Calculated properties

## 3C-silicon carbide
PBEsol results
density: 3.215 g/cm³
mean distance to the nearest neighbour: 1.888 Å
lattice constant a: 4.359 Å
shortest distance from Si to another atom: 1.888 Å
expt.: density = 3.2 g/cm³ (3C, 300 K), a = 4.359 Å (β (fcc))

## Co₃IrSi₄ (R3, #146)
PBE results
volume: 12 Å³/atom

## Pb2ZrTiO6 (Imm2), +1.5% shear strain between [001] and [010]
HSE03 results
calculated smallest direct gap: 3.984 eV

## LaYAl₂O₆ (R32, #155), +1.2% uniaxial strain parallel to [112̄0]
r²SCAN results
long-wavelength refractive index (mean over directions): 2.038

## Co2GaAl (P4/mmm), +1.6% biaxial strain in the (100) plane
r²SCAN results
calculated band gap: 0.0 eV

## Mg₂TiSiO₆ (R3, #146)
PBEsol+U results
mean electron effective mass: 2.07 m_e

## YScGaN₃ (P3m1, #156)
PBE results
lowest optical phonon at the zone centre (negative if imaginary): 82.06 cm⁻¹
mean electronic relative permittivity: 9.694
long-wavelength refractive index (mean over directions): 3.114

## Mg₂CdHg₂Te₅ (I4̄m2, #119), biaxially strained by +3% in the (110) plane
PET-MAD-S 1.6 (machine-learned potential) results
energy relative to the unstrained cell: 6.230 meV/atom
mean in-plane stress, positive in tension: 0.980 GPa

## wurtzite cadmium selenide (P6₃mc, #186)
HSE06@PBE results
calculated band gap: 1.3 eV
expt.: band gap = 1.73 eV (wurtzite)

## Ga4Al2P5As (Cm)
PBEsol results
shortest distance from Al to its first shell of neighbours: 2.353 Å
longest distance from Al to its first shell of neighbours: 2.426 Å

## Li₃La (Fm3̄m, #225)
PBEsol+SOC results
density of states within about 0.2 eV of the Fermi level: 1.219 states/eV per atom
mean Fermi velocity: 1.898 10⁵ m/s

## ordered TiS₁.₅Se₀.₅ (P3m1, #156), cell parameters taken from Hf₂S₃Se
PBE+D3(BJ) results
bulk modulus: 13 GPa

## GaAlN₂O₈ (C2, #5), biaxially strained by +1.6% in the (001) plane
SevenNet-0 (machine-learned potential) results
energy relative to the unstrained cell: 0.834 meV/atom
mean in-plane stress, positive in tension: 0.736 GPa

## MoCrGe2S2 (P2/m), +3% biaxial strain in the (001) plane
PBEsol results
density of states within about 0.4 eV of the Fermi level: 0.613 states/eV per atom
largest spin moment on one atom: 1.408 μB
energy relative to the unstrained cell: 10.60 meV/atom
mean in-plane stress, positive in tension: 3.040 GPa

## full-Heusler MnCo₂Si, at p = 2.5 GPa
PBE results
net magnetic moment: 1.2 μB/atom
expt.: MnCo2Si (Heusler L2_1, Fm-3m) at ambient pressure: saturation moment per atom = 1.25 μB (low temperature magnetometry)

## carbon (Fmmm, #69), +1% uniaxial strain parallel to [100]
rev-vdW-DF2 results
remark: without LO-TO splitting
highest zone-center phonon frequency: 1542 cm-1
expt.: C (Fmmm): highest zone-centre phonon = 1584 cm⁻¹ (nanostructure, Raman)